First-principles data

- MnNaF4 (space group C2/m): HSE06 largest atomic moment 3.25 μB, magnetisation 0.58 T, lead of parallel spins over the best other order 0.0 meV per magnetic atom; vs expt.: MnNaF4 (P21/c): ordered moment 3.52 μB (for Mn, 4 K, neutron powder diffraction)
- Rb2Ni4O8(CO3) (space group P3m1): r²SCAN+rVV10 largest atomic moment 0.67 μB, magnetisation 0.07 T, size of the spin polarisation at Fermi level 40 %, lead of parallel spins over the best other order 24 meV per magnetic atom
- MnCrF6 (space group P-1): r²SCAN largest atomic moment 3.32 μB, magnetisation 0.00 T, lead of parallel spins over the best other order -7 meV per magnetic atom
- NiCr3 (space group P4/mmm): r²SCAN largest atomic moment 2.77 μB, magnetisation 0.92 T, size of the spin polarisation at Fermi level 69 %, lead of parallel spins over the best other order -289 meV per magnetic atom